Calculated properties

At the mBJ level, Ba<sub>2</sub>ZrTiO<sub>6</sub> [Fm-3m, No. 225] shows a calculated energy band gap of 3.3 eV. Experiment gives Ba2ZrTiO6 (alloy, Pm-3m) a band gap of 3.3 eV (diffuse reflectance).
According to DFT-PBEsol, the (11-20) Ru<sub>2</sub>PtNi surface [P3m1, No. 156] (6.7 Å thin film) has a calculated energy band gap of 0.0 eV.
According to DFT (r2SCAN), the (110) surface of CoCu2 [I4/mmm] (3.5 Å film) has a calculated energy band gap of 0.0 eV.
At the hybrid DFT (HSE06) level, CsLiCl<sub>2</sub> [P4/nmm, No. 129] shows a calculated energy band gap of 6.5 eV.
At the GW (G0W0@PBE) level, ScBiO<sub>2</sub>Se [Cmcm, No. 63] shows a calculated energy band gap of 2.0 eV.
According to PBEsol+D3, a sheet of CuSbPCl [P3m1] (2 layers) has a calculated energy band gap of 0.0 eV.
According to DFT-PBEsol, a (10-10)-oriented slab of Sr (around 7 angstroms thick, outermost strontium swapped out for calcium) has a calculated energy band gap of 0.0 eV.
At the DFT-PBE level, the (110) cubic Na<sub>3</sub>Bi surface (13.4 Å thin film) shows a calculated energy band gap of 0.0 eV. As measured, Na3Bi (6-layer polytype, P63/mmc) has a band gap of 0.07 eV (film, 4 layers, 4.5 K, scanning tunnelling spectroscopy).
According to SCAN, the (0001) hexagonal MoSi<sub>2</sub> surface (4.4 Å thin film) has a calculated energy band gap of 0.0 eV.
At the PBE+D3(BJ) level, an isolated sheet of MoSSe [P-3m1, No. 164] (4-layer slab) shows a calculated energy band gap of 0.7 eV. Experiment gives MoSSe (P3m1) a band gap of 1.96 eV (film, 1 layer, 13 K, scanning tunnelling spectroscopy).
According to HSE06@PBE, an isolated sheet of Ge<sub>2</sub>Bi<sub>3</sub>SbTe<sub>8</sub> [Pm, No. 6] (1-layer) has a calculated energy band gap of 1.3 eV.
At the HSE06@PBE level, Ag2PbSnSe4 [C2] shows a calculated energy band gap of 1.0 eV.
According to DFT-PBE, a (11-20)-oriented slab of GaAlAs<sub>2</sub> (approximately 10 Å thick, {110} in cubic notation, with phosphorus replacing the outermost arsenic) has a calculated energy band gap of 0.9 eV.
According to HSE06@PBE, a (110)-oriented slab of InSb (around 9 angstroms thick, outermost antimony swapped out for phosphorus) has a calculated energy band gap of 0.8 eV.
According to DFT-PBEsol, BiTaO<sub>4</sub> [Pmn2<sub>1</sub>, No. 31] has a calculated energy band gap of 2.3 eV. In the lab, BiTaO4 (P-1) shows a band gap of 2.77 eV (powder, UV-visible diffuse reflectance).
At the HSE06@PBE level, the (11-20) ZnSiN<sub>2</sub> surface [P3m1, No. 156] (9.1 Å thin film) shows a calculated energy band gap of 2.5 eV.
At the DFT-PBEsol level, the (10-10) anti-NiAs-type NbN surface (7.5 Å thin film) shows a calculated energy band gap of 0.0 eV. Measurements on bulk NbN (phase not stated) find a band gap of 0 eV (a metal, no gap).
At the HSEsol level, RbAuI<sub>2</sub>Br [P-1, No. 2] shows a calculated energy band gap of 0.6 eV.
At the HSE06@PBE level, Cs<sub>2</sub>LiGaCl<sub>6</sub> [R-3m, No. 166] shows a calculated energy band gap of 4.5 eV.
At the hybrid DFT (HSE06) level, Os<sub>2</sub>P<sub>2</sub>NCl [Pc, No. 7] shows a calculated energy band gap of 0.9 eV.
According to DFT (LDA), an isolated sheet of NbMoS<sub>2</sub>Se<sub>2</sub> [Pm, No. 6] (1-layer) has a calculated energy band gap of 0.0 eV.
At the DFT-PBEsol level, the (010) In<sub>3</sub>GaP<sub>4</sub> surface [Cm, No. 8] (4.1 Å thin film) shows a calculated energy band gap of 1.9 eV. Measurements on In0.75Ga0.25P (P63mc) find a band gap of 1.6 eV (nanostructure, 10 K, photoluminescence assigned to band-to-band emission).
According to DFT-PBEsol, the (001) surface of Na2S [Pnma] (16.6 Å film) has a calculated energy band gap of 1.9 eV.
According to r2SCAN+rVV10, CoAuC<sub>2</sub>Se<sub>2</sub> [Pc, No. 7] has a calculated energy band gap of 0.0 eV.